Simulation summary

MN12-SX gives Cu_{Al} in B8 AlAs (16.7% Cu doping) a density of states within about 0.4 eV of the Fermi level of 0.290 states/eV per atom. HSE06 predicts that Ni_{Co} in CoPO₄ [Pnma, #62] (12.5% Ni doping) (remark: not the ground state) has a lattice constant a of 9.576 Å, a lattice constant b of 5.854 Å, a lattice constant c of 4.801 Å, a mean distance from the doped site to its 6 nearest neighbours of 1.997 Å and a change in volume per atom of -1.214 %. LDA gives the (100) surface of Ta3NbP4 [Imm2] (4.9 Å film) a work function of 4.44 eV. rMS-RPBEl predicts that Hf₂SnS₃Se₃ [P3m1, #156] has a theoretical widest gap near the Fermi level of 0.420 eV and a theoretical gap between filled and empty levels of 0.420 eV. r²SCAN gives NbMoAl₆ [C2/m, #12] a theoretical band gap of 0.00 eV. HSEsol predicts that the (001) surface of CaNiIn₂ [Cmcm, #63] (film thickness 11.3 Å) (remark: doubtful: it includes the strain energy of another functional's geometry) has a surface energy of 1.31 J/m². HSE06 gives a neutral Al-on-La antisite in La2Rh4AlGe3 [P-4m2] (40-atom cell) a density of states within about 0.4 eV of the Fermi level of 0.429 states/eV per atom. r²SCAN predicts that As_{S} in Be₂STe [I4̄2d, #122] (1 of 8 replaced) has a lattice constant a of 5.255 Å, a lattice constant c of 10.67 Å, a mean distance from the doped site to its 4 nearest neighbours of 2.247 Å and a change in volume per atom of 0.932 %. r2SCAN+rVV10 predicts that Mg₃WPt₁₂ [P4/mmm, #123] has a density of states within about 0.4 eV of the Fermi level of 0.648 states/eV per atom. HSE12 gives the (001) surface of NaAsS₂ [C2/c, #15] (film thickness 5.5 Å) a theoretical smallest direct gap of 2.302 eV. When bulk NaAsS2 (P21/c) is measured, the band gap is 2.23 eV. MACE-MPA-0 (machine-learned potential) predicts that Ag₂RuBr₆ [R3̄, #148] (remark: doubtful: it includes the strain energy of another functional's geometry) has a formation energy of -0.47 eV per atom. HSE06+D3(BJ) gives Zr₂Sn₄S₅ClSe₆ [Cm, #8] (distant pair) a theoretical widest gap near the Fermi level of 0.770 eV and a theoretical gap between filled and empty levels of 0.000 eV. MS-B86bl gives a neutral Zn-on-Te antisite (next to 1 Be and 3 Zn) in BeZnTe2 [P3m1] (36-atom cell) a theoretical widest gap near the Fermi level of 0.580 eV and a theoretical gap between filled and empty levels of 0.263 eV. HSE06 gives the (111) surface of Ti3Ga [Pm-3m] (11.5 Å film) a density of states within about 0.2 eV of the Fermi level of 0.916 states/eV per atom. r2SCAN+SOC gives the (010) surface of TiAlNb₂C₄ [C2/m, #12] (film thickness 4.6 Å) a density of states within about 0.2 eV of the Fermi level of 0.450 states/eV per atom. optB88-vdW gives Nb_{Ti} (next to 3 Se and 3 Te) in Ti₂Pd₃Te₈Se₂ [P3m1, #156] (1 of 6 replaced) a density of states within about 0.4 eV of the Fermi level of 0.622 states/eV per atom. r²SCAN gives the (101̄0) surface of RuCoCu [P3̄m1, #164] (film thickness 4.5 Å) (remark: doubtful: it includes the strain energy of another functional's geometry) a surface energy of 2.38 J/m². r2SCAN-L gives a neutral Ni-on-Mg antisite in Mg2Ni3B [R-3m] (24-atom cell) a density of states within about 0.4 eV of the Fermi level of 0.590 states/eV per atom. GGA-PBEsol predicts that Al_{Cr} in Cr₂GaN MAX phase (1 of 16 replaced) (remark: doubtful: the cells may be in different spin or electronic states, so their differences needn't come from the stated change) has a density of states within about 0.4 eV of the Fermi level of 0.778 states/eV per atom, a spin polarisation near the Fermi level of 5.50 %, a net spin moment of the cell of 9.214 μB and a largest spin moment on one atom of 1.346 μB. r²SCAN predicts that the (110) surface of V4Fe5Ga [P4/mmm] (8.0 Å film) (remark: doubtful) has a mean distance to the nearest neighbour of 2.463 Å, a distance between the film's outermost nuclei of 7.227 Å and a shortest distance between two atoms of 2.348 Å. HSE06 predicts that Cu_{La}[0] (15-fold site) in La₃Fe₂Cu₂Si₄ [Immm, #71] (33-atom supercell) has a density of states within about 0.4 eV of the Fermi level of 0.413 states/eV per atom. r²SCAN gives BaCa₃O₄ [Pm3̄m, #221] a formation energy of -2.92 eV per atom. MS-B86bl predicts that the (100) surface of CaPt₂Ga₂ [I4/mmm, #139] (film thickness 6.1 Å) has a work function of 3.71 eV. GGA-PBEsol predicts that CsRbCd₂SbAs [P1, #1] has a theoretical band gap of 0.00 eV. PBE0 gives hexagonal GeSb4Te7 [P-3m1] a theoretical widest gap near the Fermi level of 0.928 eV and a theoretical gap between filled and empty levels of 0.928 eV. Experiment gives GeSb4Te7 (amorphous) an optical gap of 0.5 eV (film, optical transmission). LAK gives the (001) surface of Na₃Ca₂BiO₆ [Fddd, #70] (film thickness 5.0 Å) an ionization potential of 4.10 eV. r²SCAN predicts that Ru_{Rh} in RhPd₂ [I4/mmm, #139] (1 of 9 replaced) (remark: doubtful) has a net spin moment of the cell of 19.56 μB. v2-sregTM gives the (112̄0) surface of Ta₃WC₃ [R3m, #160] (film thickness 6.1 Å) a work function of 4.18 eV. MACE-MPA-0+D3(BJ) (machine-learned potential) predicts that the (100) surface of BaSiTe3 [P-1] (5.6 Å film) has a surface energy of 0.25 J/m². N12 predicts that Te_{Br} (next to 2 Bi) in vacancy-ordered layered perovskite Cs₃Bi₂Br₉ (1 of 18 replaced) has a net spin moment of the cell of 1.001 μB and a largest spin moment on one atom of 0.404 μB. HSE06 gives the (110) surface of Ir₈Co [I4/mmm, #139] (film thickness 11.4 Å) a density of states within about 0.2 eV of the Fermi level of 0.756 states/eV per atom. r²SCAN predicts that the (110) surface of PdNiIn₂ [Fm3̄m, #225] (film thickness 6.8 Å) has a mean distance to the nearest neighbour of 2.702 Å, a distance between the film's outermost nuclei of 4.825 Å and a shortest distance between two atoms of 2.599 Å.